Calculated properties

KLaS2 in R-3m
functional: DFT (PBEsol)
lattice constant a: 4.243 Å
lattice constant c: 21.68 Å
density: 3.568 g/cm³
mean distance to the nearest neighbour: 2.966 Å
experiment: a = 4.265 Å (X-ray diffraction)

TaSn2S2Se4 in C2/m
functional: r2SCAN+D3(BJ)
lattice constant a: 13.84 Å
lattice constant b: 3.643 Å
lattice constant c: 8.940 Å
density: 6.044 g/cm³
mean distance to the nearest neighbour: 2.579 Å
β of the conventional cell: 103.3 °

Ta$_3$NbO$_{10}$ in Cm, (001) biaxial strain, ε = -1.6%
functional: HSE06 hybrid DFT
lattice constant a: 7.543 Å
lattice constant b: 7.571 Å
lattice constant c: 6.842 Å
density: 7.034 g/cm³
mean distance to the nearest neighbour: 1.899 Å
shortest distance from O to its first shell of neighbours: 1.863 Å

nickel cyanamide (NiCN$_2$) in Cmcm
functional: DFT (PBEsol)
lattice constant a: 3.056 Å
lattice constant b: 5.253 Å
lattice constant c: 9.187 Å
density: 4.446 g/cm³
mean distance to the nearest neighbour: 1.442 Å

Y$_4$As$_3$ in R$\bar{3}$m, external pressure of 4 GPa
functional: r2SCAN meta-GGA
lattice constant a: 4.027 Å
lattice constant c: 37.89 Å
density: 5.433 g/cm³
mean distance to the nearest neighbour: 2.802 Å
mean distance from the As site to its 6 nearest neighbours: 2.833 Å

ScSbSe3 in P21/m
functional: HSE06+D3
lattice constant a: 6.988 Å
lattice constant b: 3.880 Å
lattice constant c: 9.801 Å
density: 5.044 g/cm³
mean distance to the nearest neighbour: 2.667 Å
β of the conventional cell: 89.78 °

AuSe2Br6 in P-1, at 1 GPa
functional: r2SCAN+D3(BJ)
lattice constant a: 4.128 Å
lattice constant b: 7.611 Å
lattice constant c: 8.711 Å
density: 5.303 g/cm³
mean distance to the nearest neighbour: 2.406 Å
shortest distance from Br to its first shell of neighbours: 2.332 Å

YFeIrSi$_2$ in I$\bar{4}$m2
functional: r2SCAN meta-GGA
lattice constant a: 4.019 Å
lattice constant c: 9.689 Å
density: 8.342 g/cm³
mean distance to the nearest neighbour: 2.483 Å
shortest distance from Y to its first shell of neighbours: 3.103 Å
longest distance from Y to its first shell of neighbours: 3.147 Å

Y$_2$FeAu in P4/mmm, (001) biaxial strain, ε = -1.5%
functional: DFT (PBEsol)
lattice constant a: 3.355 Å
lattice constant c: 7.069 Å
density: 8.987 g/cm³
mean distance to the nearest neighbour: 2.912 Å
shortest distance from Au to its first shell of neighbours: 3.059 Å
longest distance from Au to its first shell of neighbours: 3.534 Å

MnCr$_2$GeS$_6$ in R3, R3 ordering, 25% unlike pairs
functional: r2SCAN meta-GGA
lattice constant a: 6.130 Å
lattice constant c: 16.52 Å
density: 3.928 g/cm³
mean distance to the nearest neighbour: 2.397 Å

Mg$_3$CdZn$_3$O$_7$ in R3m, (0001) biaxial strain, ε = -2.4%
functional: r2SCAN meta-GGA
lattice constant a: 3.182 Å
lattice constant c: 57.68 Å
density: 4.860 g/cm³
mean distance to the nearest neighbour: 1.966 Å
shortest distance from O to its first shell of neighbours: 1.934 Å
longest distance from O to its first shell of neighbours: 2.195 Å

NiWP$_2$ in P6$_3$/mmc
functional: r2SCAN meta-GGA
lattice constant a: 3.334 Å
lattice constant c: 11.16 Å
density: 9.414 g/cm³
mean distance to the nearest neighbour: 2.340 Å

hafnium trisulphide (HfS$_3$) in Cmcm, (010) biaxial strain, ε = -1%
functional: HSE06+D3
lattice constant a: 5.024 Å
lattice constant b: 18.54 Å
lattice constant c: 3.542 Å
density: 5.530 g/cm³
mean distance to the nearest neighbour: 2.312 Å
shortest distance from S to its first shell of neighbours: 2.058 Å
experiment: unstrained HfS3 (P21/m): density = 5.7 g/cm³

Ir3Al in I4/mcm, at 5 GPa
functional: r2SCAN meta-GGA
lattice constant a: 5.218 Å
lattice constant c: 8.145 Å
density: 18.08 g/cm³
mean distance to the nearest neighbour: 2.523 Å
shortest distance from Al to its first shell of neighbours: 2.494 Å
longest distance from Al to its first shell of neighbours: 2.609 Å

Ni$_2$In$_3$ in P$\bar{3}$m1, -2.4% [0001] uniaxial strain
functional: r2SCAN meta-GGA
lattice constant a: 4.408 Å
lattice constant c: 5.189 Å
density: 8.782 g/cm³
mean distance to the nearest neighbour: 2.587 Å
shortest distance from In to its first shell of neighbours: 2.571 Å
longest distance from In to its first shell of neighbours: 3.140 Å
experiment: unstrained Ni2In3 (δ', D5_13, P-3m1): a = 4.39, c = 5.3 Å

Ge$_3$Se$_2$Te in P3m1
functional: rev-vdW-DF2
lattice constant a: 4.050 Å
lattice constant c: 10.35 Å
density: 5.686 g/cm³
mean distance to the nearest neighbour: 2.739 Å

TaNbRuCo$_3$ in R3m, (11$\bar{2}$0) biaxial strain, ε = +2.4%
functional: DFT (PBEsol)
lattice constant a: 4.803 Å
lattice constant c: 12.26 Å
density: 11.47 g/cm³
mean distance to the nearest neighbour: 2.498 Å
shortest distance from Nb to its first shell of neighbours: 2.763 Å
longest distance from Nb to its first shell of neighbours: 3.016 Å

Pd$_2$Te in P6$_3$/mmc
functional: r2SCAN meta-GGA
lattice constant a: 3.954 Å
lattice constant c: 8.654 Å
density: 9.651 g/cm³
mean distance to the nearest neighbour: 2.696 Å

silicon(IV) bromide (SiBr$_4$) in I$\bar{4}$3m, external pressure of 1 GPa
functional: HSE06+D3
lattice constant a: 7.115 Å
density: 3.206 g/cm³
mean distance to the nearest neighbour: 2.182 Å
shortest distance from Si to its first shell of neighbours: 2.182 Å
longest distance from Si to its first shell of neighbours: 2.182 Å
experiment: SiBr4 (phase not stated) at ambient pressure: density = 3.292 g/cm³ (194 K, solid)

Ba$_4$Ge$_3$O$_{10}$ in I4/mmm
functional: r2SCAN meta-GGA
lattice constant a: 3.948 Å
lattice constant c: 28.76 Å
density: 6.870 g/cm³
mean distance to the nearest neighbour: 2.128 Å

cubic Laves phase TmAl$_2$
functional: DFT (PBEsol)
lattice constant a: 7.782 Å
density: 6.284 g/cm³
mean distance to the nearest neighbour: 2.910 Å
experiment: a = 7.77 Å (Cu2Mg type), density = 6.286 g/cm³ (X-ray density)

SrSc$_2$FeO$_6$ in R$\bar{3}$
functional: r2SCAN meta-GGA
lattice constant a: 5.640 Å
lattice constant c: 13.64 Å
density: 4.367 g/cm³
mean distance to the nearest neighbour: 1.996 Å

orthorhombic perovskite scandium orthoaluminate
functional: r2SCAN meta-GGA
lattice constant a: 5.231 Å
lattice constant b: 7.206 Å
lattice constant c: 4.937 Å
density: 4.280 g/cm³
mean distance to the nearest neighbour: 1.926 Å
experiment: a = 5.232, b = 7.204, c = 4.937 Å (diffraction, on the paper's own axes), density = 4.28 g/cm³ (perovskite)

YCu$_4$Al$_2$ in I4/mmm, (001) biaxial strain, ε = -1.2%
functional: r2SCAN meta-GGA
lattice constant a: 6.278 Å
lattice constant c: 5.135 Å
density: 6.516 g/cm³
mean distance to the nearest neighbour: 2.493 Å
shortest distance from Cu to its first shell of neighbours: 2.393 Å
longest distance from Cu to its first shell of neighbours: 3.075 Å

Rb$_2$SiH$_5$F in I4mm
functional: HSE06 hybrid DFT
lattice constant a: 5.793 Å
lattice constant c: 8.340 Å
density: 2.646 g/cm³
mean distance to the nearest neighbour: 1.902 Å

InGaS$_3$ in P6$_1$, external pressure of 4.5 GPa
functional: HSE06 hybrid DFT
lattice constant a: 6.533 Å
lattice constant c: 17.50 Å
density: 4.325 g/cm³
mean distance to the nearest neighbour: 2.283 Å
shortest distance from S to its first shell of neighbours: 2.233 Å
longest distance from S to its first shell of neighbours: 2.685 Å
experiment: InGaS3 (hexagonal, P65) at ambient pressure: a = 6.6, c = 17.9 Å (single crystal, 100 K, single-crystal X-ray diffraction)

Ba4AgAuO6 in Cmcm, at 10 GPa
functional: r2SCAN meta-GGA
lattice constant a: 13.08 Å
lattice constant b: 5.569 Å
lattice constant c: 10.89 Å
density: 7.960 g/cm³
mean distance to the nearest neighbour: 2.209 Å
shortest distance from O to its first shell of neighbours: 1.989 Å
experiment: Ba4AgAuO6 (Cmcm): a = 13.275, b = 5.782, c = 11.396 Å (diffraction, on the paper's own axes)

molybdenum monoboride (MoB) in I4$_1$/amd, external pressure of 6 GPa
functional: r2SCAN meta-GGA
lattice constant a: 3.097 Å
lattice constant c: 16.87 Å
density: 8.768 g/cm³
mean distance to the nearest neighbour: 2.078 Å
shortest distance from Mo to its first shell of neighbours: 2.300 Å
longest distance from Mo to its first shell of neighbours: 2.491 Å
experiment: MoB (tetragonal, I41/amd) at ambient pressure: a = 3.11, c = 16.95 Å; MoB (α, tetragonal, I41/amd) at ambient pressure: density = 8.77 g/cm³ (theoretical density)

Si4H8N2S2 in C2/c, -3% biaxial strain in the (100) plane
functional: r2SCAN+rVV10
lattice constant a: 15.07 Å
lattice constant b: 4.615 Å
lattice constant c: 12.33 Å
density: 1.671 g/cm³
mean distance to the nearest neighbour: 1.561 Å
shortest distance from N to its first shell of neighbours: 1.469 Å

ZrSnPtSe6 in P3m1, +1% biaxial strain in the (0001) plane
functional: HSE06+D3
lattice constant a: 3.794 Å
lattice constant c: 17.82 Å
density: 6.569 g/cm³
mean distance to the nearest neighbour: 2.633 Å
shortest distance from Se to its first shell of neighbours: 2.516 Å
longest distance from Se to its first shell of neighbours: 2.695 Å

MnFe$_8$Ni$_3$ in Pmmm, external pressure of 2.5 GPa
functional: r2SCAN meta-GGA
lattice constant a: 4.003 Å
lattice constant b: 4.030 Å
lattice constant c: 8.590 Å
density: 8.121 g/cm³
mean distance to the nearest neighbour: 2.452 Å
shortest distance from Ni to its first shell of neighbours: 2.453 Å

Freon 13 (CClF$_3$) in Cmc2$_1$, external pressure of 6 GPa
functional: HSE06+D3
lattice constant a: 6.455 Å
lattice constant b: 8.864 Å
lattice constant c: 4.313 Å
density: 2.811 g/cm³
mean distance to the nearest neighbour: 1.407 Å